Calculated properties

GaAl2As3 [P3m1] | PET-MAD-S 1.6+D3(BJ) (machine-learned potential) | V/N 22.5 Å³ per atom
orthorhombic Cd1 Ge1 Mn1 O4 [Imma, #74], -1.2% biaxial strain in the (001) plane | MACE-MPA-0 (machine-learned potential) | strain energy 1.675 meV/atom | mean biaxial stress (tension positive) -1.777 GPa
MgHgZn2O4 [Ima2] | GGA-PBEsol | crystallographic density D_x 6.349 g/cm³ | average nearest-neighbor distance ⟨d_NN⟩ 1.987 Å | unit-cell parameter a 6.577 Å | lattice parameter b 7.858 Å | cell parameter along the c axis 8.494 Å | mean Hg-site bond distance (CN = 4) 2.235 Å
wurtzite cadmium sulphide [P6₃mc, #186] | RPBE+D3 (remark: without LO-TO splitting) | top zone-centre optical mode 284 1/cm [measured: CdS (F-43m): highest zone-centre phonon = 246 cm⁻¹ (film, 4.1 nm, 100 K, in situ resonant Raman)]
rhombohedral Bi1 Li2 Nb1 O6 [R3, #146], +4.5% biaxial strain in the (0001) plane, other dimensions held | optB88-vdW (remark: doubtful) | CBM effective mass 0.70 m_e
cubic calcium fluoride, +0.5% biaxial strain in the (111) plane | r²SCAN | static dielectric constant κ 7.4 [measured: unstrained CaF2 (Fm-3m): static permittivity = 6.47]
orthorhombic Al1 B5 N6 [Amm2, #38] | rev-vdW-DF2 | V/N 9.8 Å³ per atom
monoclinic Al1 B1 N2 [C2, #5] | GGA-PBEsol | d_min(Al–any atom) 1.801 Å
cubic O6 Pb1 Sr1 Ti2 [Fm-3m, #225], +2% uniaxial strain along [001], other dimensions held | r²SCAN | strain energy 4.335 meV/atom | uniaxial stress σ (positive in tension) 5.995 GPa
α-quartz SiO2 [P3221], -1% uniaxial strain along [11-20] | HSE06@PBE | computed band-gap energy 7.69 eV [measured: unstrained SiO2 (quartz, P3121): band gap = 9.0 eV (approximate)]
orthorhombic Ba1 Cd1 O3 Sr1 [Imm2, #44] | CHGNet 0.3.0 (machine-learned potential) | lowest zone-center optical phonon frequency (negative if imaginary) -113.4 1/cm
alpha-cristobalite-like carbon dioxide [P4₁2₁2, #92] | GGA-PBE | CBM effective mass 1.03 m_e
Bi1 Ge1 Sb1 Se4, nanosheet, -1.2% biaxial strain in its plane | GGA-PBEsol (remark: doubtful) | E_vac − E_CBM 5.42 eV
tetragonal O6 Pb1 Sn1 Ti2 [P4/mmm, #123] | GGA-PBE (remark: doubtful) | CBM effective mass 0.68 m_e
tetragonal Hf1 O6 Sn1 Sr2 [I4/m, #87], -1.5% biaxial strain in the (001) plane | HSE06@PBE | computed band-gap energy 6.21 eV
hexagonal stannic oxide [P6₃/mmc, #194] | revTPSS | V/N 29.2 Å³ per atom [measured: SnO2 (P42/mnm): volume = 11.92 Å³/atom (diffraction)]
MnFe3N [Pm-3m], -1% uniaxial strain along [110] | revPBE | N(E) within ~0.2 eV of E_F 1.141 states/eV per atom | near-E_F spin polarization -9.43 % | maximum spin magnetic moment on a single atom 3.393 μB
Sb [Pm-3m] | revPBE+D3 | Fermi velocity averaged over the Fermi surface 15.60 10⁵ m/s
InGa2Al2Sb5 [R3m] | r²SCAN | computed band-gap energy 0.26 eV
monoclinic hafnia [P2₁/c, #14], -1% biaxial strain in the (001) plane | GGA-PBE | maximum first-shell Hf–neighbour separation r_max 2.269 Å | strain perpendicular to the (001) plane 0.929 %
trigonal C1 Si7 [P3m1, #156], -1.6% uniaxial strain along [11-20] | PW91 | DOS at the Fermi level 0.089 states/eV per atom
monoclinic Al1 Ga1 O3 [Cm, #8], +2% biaxial strain in the (100) plane | PBE0@PBE | computed smallest direct gap 5.738 eV [measured: Al1 Ga1 O3 (alloy, R-3c): band gap = 6.45 eV (film, XPS energy-loss onset)]
trigonal Bi1 Cl3 I3 Sb1 [P3, #143] | PBE+D3(BJ) | orientationally averaged effective hole mass (harmonic average) 1.631 m_e | Voigt–Reuss–Hill shear modulus 5.62 GPa | E_Hill 14.26 GPa | stiffness matrix element C11 26.77 GPa | stiffness matrix element C12 9.21 GPa
CdZn2P2 [P-42m], at 10 GPa | GGA-PBEsol | V/N 17.5 Å³ per atom
tetragonal Co6 Mn1 Pt1 [P4/mmm, #123], +1.12% shear strain between [001] and [100] | GGA-PBEsol (remark: not the ground state) | maximum spin magnetic moment on a single atom 2.363 μB | stress in shear 1.603 GPa
rhombohedral cesium nickel trichloride [R-3m, #166] | WC | computed band-gap energy 0.46 eV [measured: CsNiCl3 (P63/mmc): optical gap = 3.51 eV (powder, diffuse reflectance)]
18H-silicon carbide, +1% biaxial strain in the (11-20) plane | Tersoff (force field) | strain energy 3.550 meV/atom | mean biaxial stress (tension positive) 5.537 GPa
trigonal ordered W₀.₅Mo₀.₅S₂ [P-3m1, #164], +0.5% biaxial strain in the (0001) plane | GFN1-xTB (tight binding) (remark: doubtful: it relaxed to a cell whose proportions differ from the given one's by over 8%) | V/N 17.4 Å³ per atom
hexagonal Br1 N1 Tc1 [P-6m2, #187] | GGA-PBE (remark: doubtful: it includes the strain energy of another functional's geometry) | E_f 0.51 eV/atom
TiMoN [Fdd2] | GGA-PBEsol | crystallographic density D_x 7.395 g/cm³ | average nearest-neighbor distance ⟨d_NN⟩ 2.040 Å
trigonal Al1 As1 In2 N2 [P3m1, #156] | LDA (remark: without LO-TO splitting) | top zone-centre optical mode 612 1/cm
H2ZrTeO6 [R-3], at 4 GPa | r²SCAN | unit-cell parameter a 4.629 Å | cell parameter along the c axis 14.56 Å | crystallographic density D_x 5.843 g/cm³ | average nearest-neighbor distance ⟨d_NN⟩ 1.550 Å | minimum first-shell distance around H 1.435 Å | maximum first-shell H–neighbour separation r_max 1.435 Å